DFT results

At the PET-OMat-S (machine-learned potential) level, CaNiAu (space group Imma) (remark: without LO-TO splitting) shows a top zone-centre optical mode of 218 cm⁻¹.
At the EAM (force field) level, intermetallic Pt$_2$Ag$_5$ (space group C2/m) shows a bulk modulus B$_0$ of 130 GPa.
According to PBEsol, intermetallic Mg$_4$Au$_4$Cd$_3$Ga (space group P-43m) has an average volume per atom of 21 Å³/atom.
According to HSE06, Ta2Ti4CN2 (space group C2) has a density of states within about 0.2 eV of the Fermi energy of 0.483 states/eV per atom.
According to mBEEF, the calcium nickel manganese germanide CaNiMnGe$_2$ (space group I-4m2) has a theoretical E$_{gap}$ of 0.0 eV.
At the HSE06 level, intermetallic LaCu$_2$Ga$_3$ (space group P6/mmm) (remark: without LO-TO splitting) shows a top zone-centre optical mode of 242 cm⁻¹.
According to LDA, Ga$_4$SnSb$_2$Te (space group I-42m) (at 2 GPa) (remark: without LO-TO splitting) has a top zone-centre optical mode of 251 cm⁻¹.
At the AM05 level, ZnHgPb2O6 (space group R3) shows an average volume per atom of 13 Å³/atom.
At the SOGGA level, intermetallic Ti$_3$In (space group P4/mmm) shows a heat of formation of -0.1 eV/atom.
At the PET-OMAD-S (machine-learned potential) level, intermetallic Cu$_2$IrMg (space group P4/mmm) shows a bulk modulus B$_0$ of 151 GPa.
Experiment gives unstrained TiN (Fm-3m) a resistivity of 25 μΩ cm (bulk). At the PBEsol level, rock-salt TiN (space group Fm-3m) (+2.4% shear strain between [001] and [110]) shows a ρ(300 K) of 14 μΩ cm.
At the r²SCAN level, the tungsten niobium carbide W$_3$NbC$_4$ (space group Cmm2) shows a λ$_{ep}$ of 0.360 and an electronic MFP λ$_e$ (T = 300 K) of 8.300 nm.
At the MACE-MPA-0 (machine-learned potential) level, the tin lead oxide Sn$_5$Pb$_3$O$_{12}$ (space group P1) shows an average volume per atom of 15 Å³/atom.
At the HSE06 level, the barium lanthanum chloride BaLaCl$_5$ (space group C2/c) shows a crystallographic density D$_x$ of 3.850 g/cc, a nearest-neighbor distance averaged over all atoms of 2.936 Å, a unit cell dimension a of 5.578 Å, a b of 19.86 Å, a unit cell dimension c of 7.075 Å and a conventional unit cell angle β of 93.67 °.
As measured, GaP (F-43m) at ambient pressure has a volume of 20.24 Å³/atom (diffraction). According to r²SCAN, the gallium phosphide GaP (space group P6$_3$/mmc) (at 2 GPa) has an average volume per atom of 17 Å³/atom.
According to PET-OMat-S+D3(BJ) (machine-learned potential), CdHg$_3$SeTe$_3$ (space group Amm2) has an average volume per atom of 34 Å³/atom.